Calculated properties

crystal  space group  case  theory  remark  result  experiment
AsSeCl  C2/m  at p = 2 GPa  rVV10  -  longest distance from Se to its first shell of neighbours 2.596 Å; change in volume -5.681 %  -
indium aluminum antimonide (InAlSb2)  P2/m  -  r2SCAN meta-GGA  -  volume 27 Å³ per atom  -
Ti4NiPd intermetallic  P4/mmm  -  PET-OMat-S (machine-learned potential)  -  volume 15 Å³ per atom  -
Ag10InSn  C2/m  -1.5% biaxial strain in the (001) plane  r²SCAN+SOC  -  density of states within about 0.4 eV of the Fermi level 0.280 states/eV per atom  -
P  P2/m  -0.5% [010] uniaxial strain  HSE06+D3(BJ)  -  density of states within about 0.2 eV of the Fermi level 0.004 states/eV per atom; energy relative to the unstrained cell 0.253 meV/atom; uniaxial stress, positive in tension -0.896 GPa  -
lanthanum aluminum silicide (LaAl2Si2)  P-3m1  -  GGA-PBEsol  -  resistivity at 300 K 19 μΩ cm  -
potassium lithium tantalum oxide (KLiTa2O6)  Fm-3m  -  GGA-PBEsol  -  mean electron mass 0.39 electron masses  -
Cs3Ag2Br  P4/mmm  -  SevenNet-l3i5 (machine-learned potential)  -  lowest optical phonon at the zone centre (negative if imaginary) 17.50 cm⁻¹  -
TlSbF4  C2  -2% (001) biaxial strain  HISS  -  calculated band gap 5.9 eV  -
Pb4SSe2Te  R3m  -  rSCAN  -  calculated band gap 0.8 eV  -
magnesium zinc oxide (Mg3Zn2O5)  I4/mmm  at p = 12 GPa  PET-OMat-S (machine-learned potential)  -  mean lattice thermal conductivity at 300 K 16.95 W/(m K); lattice thermal conductivity across the c axis at 300 K 19.31 W/(m K); mean lattice thermal conductivity at 300 K with a single isotope of each element 17.50 W/(m K)  -
scandium silicide (Sc2Si)  P-3m1  -  DFT-LDA  -  density of states within about 0.2 eV of the Fermi level 1.291 states/eV per atom; mean Fermi velocity 1.970 10⁵ m/s  -
Mn2AlB2 MAB phase  Cmmm  -2% [100] uniaxial strain  r2SCAN meta-GGA  -  longest distance from Mn to its first shell of neighbours 2.174 Å; mean transverse strain 0.652 %  -
Al2SbBi  I-42d  -  MACE-MPA-0 (machine-learned potential)  without LO-TO splitting  top optical phonon 275 cm⁻¹  -
rubidium potassium silver antimonide (RbKAgSb)  Ama2  -  r2SCAN meta-GGA  -  hole mass (harmonic mean over directions) 1.727 m_e; highest zone-centre vibration of the computed cell 189.0 cm⁻¹; energy of mixing from Rb2AgSb and K2AgSb in the Cmcm structure 5.368 meV/atom  -
strontium ruthenium mercury hydride (SrRuHgH6)  R3m  -  GGA-PBEsol  -  static permittivity 42  -
Sr2SSe  R3m  -  GGA-PBEsol  -  volume 28 Å³ per atom  -
TiPtPdZn  I-4m2  -  revTPSS  -  density of states within about 0.2 eV of the Fermi level 0.595 states/eV per atom; mean Fermi velocity 1.671 10⁵ m/s  -
CoIn4 intermetallic  Pm-3m  -  GGA-PBEsol  -  calculated band gap 0.0 eV  -
NaGeAs  P6_3mc  -  r2SCAN meta-GGA  -  volume 23 Å³ per atom  -
KIF2  P6_3/mmc  (10-10) biaxial strain, ε_∥ = +3%, ε_⊥ = 0  HSE06 hybrid DFT  -  mean distance to the nearest neighbour 2.284 Å; shortest distance from K to its first shell of neighbours 2.801 Å; longest distance from K to its first shell of neighbours 2.846 Å  -
NiAs-type CrTe  P63/mmc  -  HSE06 hybrid DFT  without LO-TO splitting  top optical phonon 207 cm⁻¹  -
HfV2Pd2 intermetallic  Cmcm  -  PBEsol+DMFT  -  largest lasting moment of a d shell in the paramagnet 0.506 μB; largest instantaneous moment of a d shell 2.000 μB; mass enhancement of the quasiparticles 1.374  -
molybdenum zinc silicide (Mo6ZnSi)  Pm-3  -  TPSS  -  density of states within about 0.2 eV of the Fermi level 0.437 states/eV per atom  -
NiAl intermetallic  P6/mmm  -  MACE-MPA-0 (machine-learned potential)  without LO-TO splitting  top optical phonon 370 cm⁻¹  -
SrBiSe3  C2/m  -  r2SCAN meta-GGA  -  mean electron mass 0.23 electron masses  -
NaLuPo2  R-3m  -  GGA-PBEsol  -  volume 32 Å³ per atom  -
barium lutetium oxide (Ba3Lu4O9)  R3  +1.5% [1-100] uniaxial strain, lateral dimensions fixed  r2SCAN meta-GGA  -  energy relative to the unstrained cell 2.366 meV/atom; uniaxial stress, positive in tension 3.097 GPa  -
gallium sulfide (Ga2S3)  C2/m  -  rVV10  -  calculated smallest direct gap 0.957 eV  Ga2S3 (Cc): band gap 3.2 eV
chalcopyrite AgGaS2  I-42d  -0.75% [001] uniaxial strain  GGA-PBEsol  -  volume 21 Å³ per atom  unstrained AgGaS2 (I-42d): volume 21.30 Å³/atom (diffraction)
lead magnesium selenide (Pb6MgSe7)  I4/mmm  -  HSE06 hybrid DFT  -  energy of formation -0.7 eV per atom  -
rock salt SnAs  Fm-3m  -  LAK  -  density of states within about 0.4 eV of the Fermi level 0.333 states/eV per atom  -